orthorhombic ordered Al0.4Sc0.6N (Immm, orthorhombic) by DFT (PBEsol) -> calculated band-gap energy 0.49 eV
rhombohedral InGaO3 (R-3, rhombohedral), (0001) face, 19.1 Å film by PBE+D3(BJ) -> calculated band-gap energy 1.53 eV; vs observed: bulk InGaO3 (β-Ga2O3 type, C2/m): band gap = 3.3 eV (approximate)
fluorite-type AuGa2, (111) face, 3.5 Å film by PBEsol+D3 -> calculated band-gap energy 0.00 eV; vs observed: bulk AuGa2 (CaF2 type, Fm-3m): band gap = 0 eV (a metal, no gap)
tetragonal copper monoxide (CuO) (P42/mmc, tetragonal), (101) face, 7.7 Å film by rev-vdW-DF2 -> calculated band-gap energy 0.00 eV
pyrochlore neodymium zirconium oxide by DFT (PBEsol) -> calculated band-gap energy 0.30 eV
Sn (P6/mmm) by DFT (PBE) -> calculated band-gap energy 0.00 eV; vs observed: Sn (α, Fd-3m): band gap = 0.0 eV (0 K)
rhombohedral ordered AlAs0.5Sb0.5 (R3m, rhombohedral), (11-20) face, 4.2 Å film by PBE0@PBE -> calculated band-gap energy 3.02 eV
monoclinic MgSb2 (P21/m, monoclinic), (010) face, 10.1 Å film by DFT (PBE) -> calculated band-gap energy 0.00 eV
yttrium monoaluminate (YAlO3), (11-20)-oriented film, about 11 Å thick, with S for the outermost O by HSE06@PBE -> calculated band-gap energy 4.56 eV
trigonal ordered K0.5Na1.5TeO3 (P-3, trigonal) by DFT-LDA -> calculated band-gap energy 3.47 eV
Nb2W3Mo2 (C2/m), (100) surface, 4.9 Å film by r2SCAN meta-GGA -> calculated band-gap energy 0.00 eV
CaH2O2 (P-3m1), sheet, 2 layers by HSE06@PBE -> calculated band-gap energy 5.35 eV
orthorhombic ordered Sn0.5Ge0.5Se (Pmc21, orthorhombic), freestanding sheet, 2 layers by HSE06@PBE -> calculated band-gap energy 1.14 eV
orthorhombic TiNbGa2 (Pmmm, orthorhombic) by PW91 -> calculated band-gap energy 0.00 eV
tetragonal ordered Ga0.4Al0.6As (I-4m2, tetragonal) by PBE+D3(BJ) -> calculated band-gap energy 1.12 eV
ZnIn2Te4 (C2) by PBEsol+D3(BJ) -> calculated band-gap energy 0.85 eV; vs observed: ZnIn2Te4 (I-4): band gap = 1.4 eV (roughly, a direct gap, at an unstated temperature, by optical absorption)
monoclinic Sc10InGaN12 (C2/m, monoclinic) by HSE06 hybrid DFT -> calculated band-gap energy 1.48 eV
CuPt-ordered Ga0.5Al0.5As by r2SCAN meta-GGA -> calculated band-gap energy 1.32 eV
rhombohedral GST-124, (10-11) face, 7.5 Å film by DFT (PBE) -> calculated band-gap energy 0.00 eV
B1 yttrium(III) nitride, (110) face, 6.9 Å film by HSE06@PBE -> calculated band-gap energy 1.89 eV; vs observed: bulk YN (Fm-3m): band gap = 1.5 eV
tetragonal Cd2HgTe3 (I-4m2, tetragonal), (100) face, 9.4 Å film by DFT-LDA -> calculated band-gap energy 0.97 eV
monoclinic Hf2TiSnS8 (Pm, monoclinic), freestanding sheet, 1 layer by HSE03 -> calculated band-gap energy 1.29 eV
rock-salt barium monotelluride, (110) face, 12.5 Å film by DFT (PBE) -> calculated band-gap energy 1.24 eV
AuFeTe2 (P-3m1), (10-10) surface, 7.2 Å film by PW91 (remark: doubtful) -> calculated band-gap energy 0.00 eV
monoclinic ZnGeCl6 (C2, monoclinic), freestanding sheet, 1 layer by HSE06@PBE -> calculated band-gap energy 4.05 eV
monoclinic ordered Cd0.75Hg0.25S (Cm, monoclinic) by r2SCAN+D4 -> calculated band-gap energy 1.06 eV
wurtzite aluminium nitride, (11-20) face, 4.7 Å film by HSE06@PBE -> calculated band-gap energy 3.24 eV; vs observed: bulk AlN (2H, P63mc): band gap = 6.2 eV (direct)
rhombohedral Cd2HfSnO6 (R3, rhombohedral) by DFT (PBE) -> calculated band-gap energy 1.99 eV
orthorhombic ordered Ba0.5Sr0.5HfO3 (Cmmm, orthorhombic) by HSE06 hybrid DFT -> calculated band-gap energy 5.16 eV
ordered Cd0.5Hg0.5Te, (11-20)-oriented film, about 9 Å thick ({110} on the underlying cubic axes) by HSE06 hybrid DFT -> calculated band-gap energy 1.64 eV
trigonal WSSe (P-3m1, trigonal) by PBE+D3(BJ) -> calculated band-gap energy 0.73 eV; vs observed: WSSe (P3m1): optical gap = 1.84 eV (film, 1 layer, photoluminescence band centre)
monoclinic Ru3IrO8 (P2/m, monoclinic) by BLYP -> calculated band-gap energy 0.00 eV